DFT results

We ran PBE on Cd₃As₂ (space group I4₁/acd) and found that its lattice parameter a is 12.871 Å and its lattice parameter c is 25.953 Å. Experimentally, Cd3As2 (I41/acd) has a = 12.67, c = 25.48 Å (α, body-centered tetragonal, single crystal, X-ray Weissenberg photographs).

We ran PBE0 on LaSbS₂Br₂ (space group P2₁/c) and found that its calculated band-gap energy is 3.9 eV.

When alpha-Bi₂Te₃ is calculated with HSE06+D3, the electronic contribution to the dielectric constant is 30.7. When it is measured, the electronic permittivity is 85 (single crystal, in the basal plane, infrared optics).

We ran HSE06 on bixbyite-type Tm₂S₃ (on the r2SCAN structure) (remark: 4f levels left out) and found that its calculated band-gap energy is 3.2 eV. In experiments on Tm2S3 (cubic), the band gap is 2.43 eV.

When GdFeO₃ (space group Pnma) is calculated with PBEsol+U (remark: on the crystal relaxed again in that, with a U of 3.5 eV on Fe), the electronic contribution to the dielectric constant is 6.77.

When B2 TiCo is calculated with MS2, the E_form is -0.5 eV atom⁻¹. In experiments on it, the formation enthalpy is -82.6 kJ/mol (298 K, direct synthesis calorimetry).

We ran BEEF-vdW on YB₄ (space group P4/mbm) and found that its E_form is -0.6 eV atom⁻¹. In experiments on it, the formation enthalpy is -261.7 kJ/mol (UB4 type, 298 K, reaction calorimetry with Pt).

We ran PBE0 on Pb₅Ge₃O₁₁ (space group P3) and found that its calculated band-gap energy is 4.4 eV. Experimentally, it has a band gap of 3.2 eV (single crystal, approximate).

We ran revPBE on Zr5Ge3 (space group P63/mcm) and found that its E_form is -0.8 eV atom⁻¹.

We ran HSE06 on Ni₃TeO₆ (space group R3) and found that its lattice parameter a is 5.104 Å and its lattice parameter c is 13.799 Å. Experimentally, Ni3TeO6 (R3) has a = 5.109, c = 13.767 Å (292 K, diffraction).

When Zn₂In₂S₅ (space group R3m) is calculated with HSE06, the calculated band-gap energy is 0.8 eV. Experiment gives it a band gap of 2.65 eV (IIIa, 77 K, direct, E perpendicular to c, reflection).

We ran HSEsol on cubic ZrO2 (space group Fm-3m) and found that its E_form is -3.7 eV atom⁻¹. Experiment gives ZrO2 (phase not stated) a formation enthalpy of -1097 kJ/mol (298 K).